[DFT (r2SCAN)] CsCl-type AgCd: calculated band gap E_g = 0.0 eV; vs experiment: band gap = 0 eV (metallic, no gap)
[r2SCAN with broken-symmetry determinants] 3C-SiC:NV⁻ (Ge cap, C back, strain (−2, −2, +1.6)%): energy of the S = 0 state relative to the S = 1 state = 0.13 eV
[DFT (r2SCAN)] Cs6LaSc(AsO4)4 in P2/m: D_calc = 4.78 g/cm3, E_compound − E_competing phases = 10 meV/atom
[DFT (LDA)] Ac8(AsO3)7(AsO4) in P1: D_calc = 7.44 g/cm3
[DFT (r2SCAN)] Ca2PbZr3N4 in R-3m: D_calc = 6.66 g/cm3, cohesive energy per atom = 5.87 eV per atom, electronic DOS g(E_F) = 0.30 per eV per atom
[PET-MAD, on a structure that it relaxed and DFT didn't] (011)-oriented RhIn2 surface in Fddd: ΔE_ads of O* (MLFF energy, MLFF-optimised geometry) = 0.75 eV, adsorption energy E_ads of CO (structure optimized and energy computed with a machine-learning interatomic potential) = -1.88 eV, ΔE_ads(O) − ΔE_ads(CO) (MLIP energies, MLIP-relaxed geometry) = 2.63 eV
[DFT (r2SCAN)] LiSbO3 in Fddd: V/N = 12 Å³ per atom; vs experiment: LiSbO3 (Pnna): volume = 10.78 Å³/atom (diffraction)
[HSE (33% exact exchange) defect energies with PBEsol corrections in mass action] Zn-doped GaSb (10^17.6 cm⁻³) grown at 500 °C with an anion share of 0.55 (remark: an upper limit): log10 of the number of compensating elementary charges per cm³ = 12
[r2SCAN+rVV10] HgSb2O6 in P-31m: formation energy = -1.3 eV per atom
[RPBE] (001)-oriented Ca2SmNi2 surface in C2/m (remark: on (001), nearest to Ca): DFT-RPBE N2 dissociation barrier starting from the gas-phase molecule = 0.03 eV
[DFT (r2SCAN)] α-NaAlO2, neutral missing Al atom, Al-rich: formation energy E_f = 12.7 eV
[r2SCAN+rVV10] Cr2UO9 in P-1: formation energy = -2.2 eV per atom
[DFT (PBE)] NbTc in Pm-3m: net magnetization = 0.0 Bohr magnetons per atom
[BEEF-vdW] Mg3ZnTe4 in P-43m: net magnetization = 0.0 Bohr magnetons per atom
[DFT (r2SCAN)] 2H-YCuO2 in P63/mmc: V/N = 15 Å³ per atom
[VASP (PBE)] 0.5 µm of AlGa2InAs4, doped to 1e15 cm⁻³: voltage at breakdown = 15.2 V, log10 tunnel current at BV = 3.67 A/cm², electron threshold energy for impact ionization = 2.43 eV, electron drift speed at breakdown = 0.505 10⁷ cm/s
[r2SCAN+rVV10] Pt2Pb3 in P-3m1: formation energy = -0.1 eV per atom
[VASP (PBE-MBD)] system CF2I(CN): lattice energy (U) = 41.5 kJ/mol, molar volume V_m = 81.5 cm³/mol
[DFT (r2SCAN)] ZrNiSi in Pnma: net magnetization = 0.0 Bohr magnetons per atom
[r2SCAN+rVV10] fergusonite LaNbO4 in C2/c: formation energy = -3.5 eV per atom
[DFT (r2SCAN)] Th2ZnAs2O2 in P-4m2: average surface energy of the equilibrium crystal shape = 1.08 J/m2, Wulff shape flatness = 1.12, particle elongation (Gibbs–Wulff construction) = 1, particle sphericity from the Wulff construction = 0.94, formation energy of a 5 nm nanoparticle = -2.224 eV per atom
[r2SCAN+rVV10] BaRh2B2 in I4/mmm: formation energy = -0.6 eV per atom
[DFT (r2SCAN)] NaTl2ScF6 in Fm-3m: electronic part of the relative permittivity at the r²SCAN level = 2.92
[DFT (r2SCAN)] PbYF7 in P2_1: net magnetization = 0.0 Bohr magnetons per atom
[our DFT code (PBEsol)] Cu: the Cu(100) surface with 1 Cu, 1 O and 1 H added, structure 43f370: E − E_initial = -0.30 eV
[VASP (PBEsol with hybrid band edges)] aluminum-doped 4H-SiC with a doping concentration of 10^20.26 cm⁻³, annealed at 1200 °C after growth at 1700 °C, an anion share of 1 and a hydrogen pressure of 10^−1 bar (remark: hydrogen from H2 or its compound with the anion, whichever gives it the lower chemical potential): log₁₀ of the free-hole density n_h in cm⁻³ = 17.63, log10 of the number of compensating elementary charges per cm³ = 18.46, thermodynamic supersaturation = 0.388 eV
[DFT (r2SCAN)] LuTi2Si in Cmcm: formation energy = -0.5 eV per atom
[our DFT code (r2SCAN)] SnO doped to 10^18.85 cm⁻³ with sodium, grown at 295 °C in 10^−2.5 bar of hydrogen with the anion chemical potential a fraction 1 of the way from the anion-poor to the anion-rich limit, and subsequently annealed at 275 °C (remark: hydrogen from H2 or its compound with the anion, whichever gives it the lower chemical potential; an upper limit): log10 of the number of compensating elementary charges per cm³ = 12
[VASP (PBEsol)] SnS doped to 10^19.7 cm⁻³ with sodium, grown at 380 °C in 10^−4 bar of hydrogen with the anion chemical potential a fraction 1 of the way from the anion-poor to the anion-rich limit, and subsequently annealed at 350 °C (remark: hydrogen from H2 or its compound with the anion, whichever gives it the lower chemical potential; an upper limit): log10 of the number of compensating elementary charges per cm³ = 12
[VASP (PBEsol with hybrid band edges)] Nb-doped WS2 (10^20.68 cm⁻³) grown at 950 °C with an anion share of 0.7 (remark: an upper limit): log10 of the number of compensating elementary charges per cm³ = 12
[DFT (r2SCAN)] NpCu2As2 in P-3m1: calculated band gap E_g = 0.0 eV
[DFT (r2SCAN)] CaGe in Cmcm: net magnetization = 0.0 Bohr magnetons per atom